DFT results

Within r²SCAN, Sr2ScNbO6 [P4/mmm] (remark: doubtful) is found to have a hole conductivity effective mass (directional harmonic mean) of 1.466 m0.
tetragonal Sc-Hf-Cu compound ScHfCu2 [P4/mmm, no. 123] was studied in r²SCAN, where its D(E) averaged from about 0.2 eV below to about 0.2 eV above E_F equals 0.948 states/eV per atom.
Within GGA-PBEsol, LuBa2Cu3O6 [P4/mmm] is found to have a calculated band gap of 0.00 eV.
trigonal titanium tantalum niobium carbide (TiTaNbC3) [P3m1, no. 156] was studied in GGA-PBEsol, where its D(E) averaged from about 0.4 eV below to about 0.4 eV above E_F equals 0.330 states/eV per atom.
trigonal Sn2GeTe3S2Se [P3m1, no. 156] (lattice fixed to that of Sn2PtTe3S2Se) was studied in PBE+D3(BJ), where its density of states at the Fermi level equals 0.492 states/eV per atom.
Within GGA-PBEsol, cubic In3BP4 [P-43m, no. 215] is found to have a calculated direct gap E_g,dir of 0.953 eV.
Within LDA, ZrHf7Si8 [Pmmm] (at 4 GPa) is found to have a D(E) averaged from about 0.4 eV below to about 0.4 eV above E_F of 0.497 states/eV per atom.
AuCu3-type ThSn3 [Pm-3m, no. 221] was studied in r²SCAN+SOC (remark: doubtful), where its D(E) averaged from about 0.2 eV below to about 0.2 eV above E_F equals 0.716 states/eV per atom and its ⟨v_F⟩ equals 5.840 10⁵ m/s.
orthorhombic magnesium chromium molybdenum oxide (Mg2CrMoO8) [Amm2, no. 38] was studied in GGA-PBEsol, where its volume per atom equals 12.6 A^3/atom.
cubic perovskite barium titanate was studied in rSCAN, where its volume per atom equals 12.8 A^3/atom. As measured, BaTiO3 (Pm-3m) has a volume of 12.86 Å³/atom (diffraction).
Within GGA-PBEsol, orthorhombic W-Ni-Al compound W3Ni2Al4 [C222, no. 21] (pressure: 2.5 GPa) is found to have a volume per atom of 13.9 A^3/atom.
Within GGA-PBE, rhombohedral ordered Ta0.4Nb0.6P [R-3m, no. 166] is found to have an E_f of -0.57 eV/atom.
monoclinic selenium [C2/m, no. 12] was studied in MS2, where its volume per atom equals 22.5 A^3/atom. Measurements on Se (P21/c) find a volume of 29.81 Å³/atom (299 K, diffraction).
MnAl [Pm-3m] was studied in MS2, where its D(E) averaged from about 0.2 eV below to about 0.2 eV above E_F equals 0.762 states/eV per atom, its ⟨v_F⟩ equals 3.351 10⁵ m/s, its spin polarization around the Fermi energy equals -86.91 % and its largest local spin magnetic moment μ_spin equals 1.876 μ_B. In experiments on MnAl (τ, P4/mmm), the ordered moment is 1.94 μB (for Mn).
Within GGA-PBEsol, monoclinic Ti-Ta-Al compound TiTaAl6 [C2/m, no. 12] ((001) plane strained biaxially by -1%) is found to have a cell length a of 9.273 Å, a unit-cell edge length b of 3.779 Å, a unit-cell parameter c of 7.671 Å, a density of 5.279 g/cm^3, an average distance from each atom to its closest neighbor of 2.687 Å and a distance from titanium to the closest atom in its first coordination shell of 2.674 Å.
cubic lead titanate [Pm-3m, no. 221] (lattice fixed to that of PbZrO3) was studied in GW (G0W0 from PBE), where its calculated direct gap E_g,dir equals 2.631 eV.